Calculated properties

TiRuNiAl [F-43m], in the unit cell of HfRuNiAl / GGA-PBEsol / N(E) within ~0.2 eV of E_F 0.799 states/eV per atom / mean Fermi speed 3.118 10⁵ m/s / maximum atom-resolved spin moment 0.000 μB
ZrNiAuAl [P-6m2] / r²SCAN / electrical resistivity at 300 K 39.1 uOhm cm
SrHfPd2 [P4/mmm] / LDA (remark: without LO-TO splitting) / highest Γ-point phonon frequency 166 cm⁻¹
Ba2ScRuO6 [Fm-3m] / LDA (remark: not the ground state; doubtful) / average volume per atom 12.8 Å³/atom
KAu2P2 [I4/mmm] / r2SCAN+SOC / average volume per atom 19.7 Å³/atom
Ca3PtO4 [I4/mmm] / GGA-PBEsol (remark: without LO-TO splitting) / highest Γ-point phonon frequency 733 cm⁻¹
Y4InZn [P4/mmm] / SevenNet-0 (machine-learned potential) / frequency of the lowest Γ-point optical mode (negative values denote imaginary frequencies) 37.41 cm⁻¹
RbTaF6 [Fm-3m], under uniaxial strain of +2% in the [001] direction, other dimensions fixed / r2SCAN+D3(BJ)-ATM / average high-frequency dielectric constant 1.651 / n_∞ (orientational average) 1.285 / refractive index difference n_e − n_o -0.002
K2Na2OSe [P4mm], +1.6% biaxial strain in the (100) plane, other dimensions held / WC / calculated lowest direct band-gap energy E_dir 1.655 eV
YIr4In [F-43m], in the unit cell of YNi4In / vdW-DF-cx / N(E) within ~0.2 eV of E_F 0.743 states/eV per atom
BaSb2O6 [P4/mmm], under biaxial strain of -2% in the (001) plane / GGA-PBEsol / frequency of the lowest Γ-point optical mode (negative values denote imaginary frequencies) 116.4 cm⁻¹
Sr2Ge3Al [P-6m2] / MACE-MPA-0 (machine-learned potential) / frequency of the lowest Γ-point optical mode (negative values denote imaginary frequencies) -46.98 cm⁻¹
YScIn2N4 [P4mm], +2% biaxial strain in the (001) plane / HSE / perpendicular strain ε_⊥ along the (001) normal -1.568 %
K2HfI6 [R-3] / PET-OMat-S+D3(BJ) (machine-learned potential) / E_form -1.49 eV per atom
Co2NbSi2 [I4/mmm] / LDA (VWN) / calculated E_g 0.00 eV
TaRu3B [Pm-3m] / HSE (remark: doubtful: it includes the strain energy of another functional's geometry) / E_form -0.49 eV per atom
MgHfIrIn [F-43m] / HSE / single-crystal elastic constant C44 66.97 GPa / Poisson's ratio from the Hill-averaged bulk and shear moduli 0.378
zinc-blende MgTe, uniaxial strain ∥ [110]: +2.4% / HSE06+BSE / index of refraction n at a wavelength of 589 nm accounting for electron-hole attraction 2.767
Pt2Si [I4/mmm], -2.4% biaxial strain in the (100) plane / BLYP / average volume per atom 16.5 Å³/atom [experiment: unstrained Pt2Si (I4/mmm): volume = 15.49 Å³/atom (diffraction)]
AcSCl [F-43m], under biaxial strain of -1% in the (111) plane / r²SCAN / lattice constant a 7.041 angstrom / ρ 5.607 g/cm³ / avg. NN distance r_NN 3.039 angstrom / shortest Cl–neighbor distance in the first coordination shell 3.042 angstrom / maximum distance from Cl to its first-shell neighbors 3.068 angstrom / perpendicular strain ε_⊥ along the (111) normal 1.189 %
Al4P3As [I-42m] / GGA-PBEsol / hole conductivity effective mass (directional harmonic mean) 0.318 m0 / G_H 44.08 GPa / Hill Young's modulus E_H 112.4 GPa / single-crystal elastic constant C11 122.7 GPa / single-crystal elastic constant C12 63.28 GPa
half-Heusler HfPtGe, under biaxial strain of +1.6% in the (111) plane / r²SCAN / elastic strain energy 8.923 meV atom⁻¹ / mean biaxial stress (tension positive) 4.663 GPa
Ga2Al2N3P [Pmm2] / PET-OMAD-S (machine-learned potential) (remark: without LO-TO splitting) / highest Γ-point phonon frequency 642 cm⁻¹
Hf2Sn3S10 [P-3m1] / MACE-MPA-0+D3(BJ) (machine-learned potential) / single-crystal elastic constant C44 11.87 GPa / Poisson's ratio from the Hill-averaged bulk and shear moduli 0.246